Sc2InGaN4 [P2/m], Sn substituting for Ga, 1 in 4 by DFT (PBEsol) => computed largest eigenvalue gap in the neighborhood of the Fermi level 1.526 eV, computed gap between the highest occupied and lowest unoccupied levels 0.000 eV
ordered Ga0.5Al0.5As [P3m1] by DFT (PBE) => computed largest eigenvalue gap in the neighborhood of the Fermi level 0.847 eV, computed gap between the highest occupied and lowest unoccupied levels 0.847 eV
ordered Ge0.25Si0.75O2 [C2/m], Ag incorporated on the Si sublattice (site 2 of 2), 1 of 9 replaced by HSE06@PBE => computed largest eigenvalue gap in the neighborhood of the Fermi level 2.913 eV, computed gap between the highest occupied and lowest unoccupied levels 1.663 eV, total magnetic moment per cell 1 Bohr magnetons, maximum site-projected spin moment 0.371 Bohr magnetons
TiSiC2 [P3m1], In substituting for Si (site 3 of 3), 11.1% In by DFT (PBE) => computed largest eigenvalue gap in the neighborhood of the Fermi level 0.520 eV, computed gap between the highest occupied and lowest unoccupied levels 0.000 eV
ordered W0.5Mo0.5S0.25Se1.75 [Pm], As incorporated on the Se sublattice (site 5 of 7), 1 of 14 replaced by PBE+D3(BJ) => computed largest eigenvalue gap in the neighborhood of the Fermi level 0.515 eV, computed gap between the highest occupied and lowest unoccupied levels 0.000 eV
Al2MnO4 spinel by LAK => computed largest eigenvalue gap in the neighborhood of the Fermi level 3.468 eV, computed gap between the highest occupied and lowest unoccupied levels 3.468 eV
MoWS4, neutral S-on-W antisite in a sheet, 36-atom cell by GFN1-xTB (tight binding) => computed largest eigenvalue gap in the neighborhood of the Fermi level 0.577 eV, computed gap between the highest occupied and lowest unoccupied levels 0.514 eV
ordered Cd0.5Zn0.5Te [P3m1], neutral Te monovacancy (next to 1 Cd and 3 Zn), 36-atom supercell by HSE06@PBE => computed largest eigenvalue gap in the neighborhood of the Fermi level 1.489 eV, computed gap between the highest occupied and lowest unoccupied levels 1.489 eV
potassium bismuth sulfide KBiS2 [R-3m], neutral Bi monovacancy, 28-atom supercell by DFT-LDA (remark: doubtful: the moment doesn't fit the electron count, so bands are partly filled on this k-mesh) => computed largest eigenvalue gap in the neighborhood of the Fermi level 1.597 eV, computed gap between the highest occupied and lowest unoccupied levels 0.000 eV; vs observed: KBiS2 (R-3m): optical gap 1.55 eV (at room temperature, by diffuse reflectance, on a powder)
SnSb2S2Te2 [R3m] by PW91 => computed largest eigenvalue gap in the neighborhood of the Fermi level 0.260 eV, computed gap between the highest occupied and lowest unoccupied levels 0.260 eV
ordered In0.5Ga0.5S0.5Se0.5 [R3m], Mg incorporated on the In sublattice, 1 of 7 replaced by PBE+D3 => computed largest eigenvalue gap in the neighborhood of the Fermi level 0.425 eV, computed gap between the highest occupied and lowest unoccupied levels 0.000 eV
ordered Ba0.5Sr0.5ZrO3 [Imm2], F incorporated on the O sublattice (site 3 of 3), with 8.33% fluorine by DFT (PBEsol) => computed largest eigenvalue gap in the neighborhood of the Fermi level 3.567 eV, computed gap between the highest occupied and lowest unoccupied levels 0.000 eV
ordered ZrGe0.5Si0.5O4 [I-4], neutral O monovacancy (next to 1 Si), 24-atom supercell by HSE03 => computed largest eigenvalue gap in the neighborhood of the Fermi level 2.849 eV, computed gap between the highest occupied and lowest unoccupied levels 2.849 eV
Na6Cl5Br [P2/m] by DFT (PBE) => computed largest eigenvalue gap in the neighborhood of the Fermi level 4.795 eV, computed gap between the highest occupied and lowest unoccupied levels 4.795 eV
ordered Mg0.6Zn0.4O [R-3m] by HSEsol => computed largest eigenvalue gap in the neighborhood of the Fermi level 3.928 eV, computed gap between the highest occupied and lowest unoccupied levels 3.928 eV
AgP2BiS6, Pb incorporated on the P sublattice (site 1 of 2) in a sheet, 1 of 6 replaced by HSE06 hybrid DFT => computed largest eigenvalue gap in the neighborhood of the Fermi level 1.390 eV, computed gap between the highest occupied and lowest unoccupied levels 0.386 eV, maximum site-projected spin moment 0.057 Bohr magnetons